DFT results

Compound; Space group; System; Functional; Average volume per atom [Å^3/atom]; expt.
Hf4ZrN5; R-3m; -0.5% biaxial strain in the (0001) plane; PBEsol; 11.4; -
silicon dioxide; Pna21; -0.75% uniaxial strain along [001]; non-SCC DFTB (tight binding); 13.8; unstrained SiO2 (P3221): volume = 13.03 Å³/atom (diffraction)